DFT results

rhombohedral ReSTe (space group R3m, rhombohedral); optB88-vdW; lowest zone-center optical phonon frequency (negative if imaginary): 105.6 cm⁻¹
rhombohedral Hg2S6SeZn5 (space group R3m, rhombohedral); Stillinger-Weber (force field); bulk modulus B0: 81 GPa
trigonal AlGaNP (space group P3m1, trigonal), biaxially strained by -1% in the (0001) plane; DFT-LDA (remark: without LO-TO splitting); highest-frequency Γ mode without LO–TO splitting: 707 cm⁻¹
monoclinic NbS5Ta (space group P2/m, monoclinic); DFT-LDA; V/N: 23.4 A^3/atom
NaCl-type scandium monophosphide; r²SCAN+SOC; V/N: 18.8 A^3/atom; vs expt.: volume 18.74 Å³/atom (diffraction)
rhombohedral Se6TiZr2 (space group R-3, rhombohedral); rev-vdW-DF2; V/N: 23.9 A^3/atom
hexagonal AgLi2NbO4 (space group P-6m2, hexagonal); MACE-MPA-0 (machine-learned potential); V/N: 13.3 A^3/atom
cubic AlNb6Sb (space group Pm-3, cubic); PET-MAD-S 1.6 (machine-learned potential); formation enthalpy: -0.30 eV per atom
monoclinic MnS2Zn (space group Cm, monoclinic), biaxially strained by -0.75% in the (010) plane; PW91; maximum local spin moment: 4.290 μB
pyrochlore scandium pyrosilicate (space group Fd-3m, cubic), at 6 gigapascals; DFT (PBEsol); V/N: 8.9 A^3/atom; vs expt.: Sc2Si2O7 (C2/m) at ambient pressure: volume 11.47 Å³/atom (diffraction)
trigonal Cd2F6Hg (space group P-3m1, trigonal); DFT (PBEsol); calculated Eg (direct): 1.726 eV
tetragonal AlCoNbRu (space group P4mm, tetragonal), uniaxial strain ∥ [001]: +1%; SevenNet-0 (machine-learned potential) (remark: doubtful: it relaxed to a cell whose proportions differ from the given one's by over 8%; without LO-TO splitting); highest-frequency Γ mode without LO–TO splitting: 312 cm⁻¹
trigonal BGa3In2Sb6 (space group P3m1, trigonal); DFT-LDA; V/N: 28.0 A^3/atom
PbTi2SnO6 (space group R32); DFT (PBE); V/N: 12.4 A^3/atom
trigonal ordered GaTe0.5Se0.5 (space group P3m1, trigonal), ε_biax = +1.6% in the (0001) plane, all other strains zero; HSE06@PBE; calculated band-gap energy: 0.67 eV; vs expt.: GaTe0.5Se0.5 (alloy, monoclinic, C2/m): band gap 1.8 eV (nanostructure, photoluminescence)
rhombohedral ordered In0.5Ga0.5N (space group R3m, rhombohedral); TPSS (remark: doubtful: the gap is so narrow that the bands may be crossed or inverted); calculated Eg (direct): 0.140 eV; vs expt.: In0.5Ga0.5N (alloy, wurtzite, P63mc): band gap 1.75 eV (film, 295 K, optical absorption)
h-BN (space group P63/mmc), +2.25% shear strain between [11-20] and [1-100]; DFT (PBE); effective mass of electrons: 0.53 m_e
orthorhombic Ca2HfO6Sn (space group Amm2, orthorhombic); LAK (remark: doubtful: it includes the strain energy of another functional's geometry); formation enthalpy: -3.05 eV per atom
GeSe, sheet, +2% biaxial strain in its plane; DFT-LDA; VBM depth below vacuum: 4.74 eV
monoclinic ordered In0.5Ga1.5O3 (space group Cm, monoclinic); HSE06@PBE; calculated Eg (direct): 2.870 eV; vs expt.: In0.5Ga1.5O3 (alloy, monoclinic beta-Ga2O3 type (dominant), C2/m): band gap 4.55 eV (film)
rock salt titanium(III) nitride, uniaxial strain ∥ [001]: +2%; PBE+D3(BJ)-ATM; lowest zone-center optical phonon frequency (negative if imaginary): 471.6 cm⁻¹
orthorhombic ordered Zr0.5Ti1.5VN3 (space group Pmm2, orthorhombic); DFT (PBEsol); unit-cell edge length a: 2.991 angstrom; unit cell dimension b: 4.245 angstrom; unit-cell parameter c: 8.967 angstrom; density: 6.137 g/cm3; mean nearest-neighbour (NN) spacing: 2.078 angstrom
anatase (titanium(IV) oxide), uniaxial strain ∥ [110]: -1%; DFT (PBEsol) (remark: without LO-TO splitting); highest-frequency Γ mode without LO–TO splitting: 632 cm⁻¹; vs expt.: unstrained TiO2 (anatase, I41/amd): highest zone-centre phonon 639 cm⁻¹ (powder, Raman)
orthorhombic NbSi4V3 (space group Pmmm, orthorhombic); DFT (r2SCAN); formation enthalpy: -0.31 eV per atom